BaCo2Sn2 (space group I4/mmm); r2SCAN; calculated electronic band gap 0.0 eV
C19H14F6N2 (space group P-1), at 0.5 GPa; HSE06+D3; calculated electronic band gap 2.6 eV
perfluoroethylene (space group P2$_{1}$/c, monoclinic); DD-PBE0; calculated electronic band gap 9.7 eV
TaNbCo (space group P4/nbm); HSE06; calculated electronic band gap 0.0 eV
ordered ZnInAsSe$_{0.5}$S$_{0.5}$ (space group Pm, monoclinic), +2.25% shear strain between [100] and [010]; PBE0; calculated electronic band gap 1.5 eV
stannite SnCdCu$_{2}$Te$_{4}$; r2SCAN0; calculated electronic band gap 1.4 eV
ZnCuCoMg (space group Pmmm, orthorhombic), on the lattice of MgRhCuZn; r2SCAN; calculated electronic band gap 0.0 eV
C$_{18}$H$_{12}$N$_{2}$S$_{2}$ (space group C2, monoclinic); HSE06+D3(BJ); calculated electronic band gap 3.8 eV
TiTa$_{2}$SiC$_{4}$ (space group P3m1, trigonal), -2% biaxial strain in the (10-10) plane; HSE06; calculated electronic band gap 0.0 eV
C$_{10}$H$_{6}$Cl$_{2}$N$_{2}$S$_{2}$ (space group P-1, triclinic), at 3 GPa; r2SCAN; calculated electronic band gap 2.5 eV
Cu$_{4}$GeTe$_{5}$ (space group R-3m, rhombohedral); HSE06; calculated electronic band gap 0.0 eV
Ge$_{2}$H$_{4}$O$_{2}$SSe (space group Pc, monoclinic), at 3 GPa; r2SCAN+D3(BJ); calculated electronic band gap 2.6 eV
Pb$_{6}$S$_{2}$SeTe$_{3}$ (space group C2/m, monoclinic), +0.75% biaxial strain in the (001) plane; r2SCAN; calculated electronic band gap 0.9 eV
Ti$_{2}$PtPd (space group Pm, monoclinic); PBEsol; calculated electronic band gap 0.0 eV
Hf$_{2}$ZrN (space group P4/nmm, tetragonal); r2SCAN; calculated electronic band gap 0.0 eV
In2AsSb (space group P4/nmm), started as P4/nmm; HSE06; calculated electronic band gap 0.0 eV [experiment: InAs0.50Sb0.50 (alloy, zinc blende, F-43m): band gap = 0.11 eV (film, 5 K, magneto-infrared transmission)]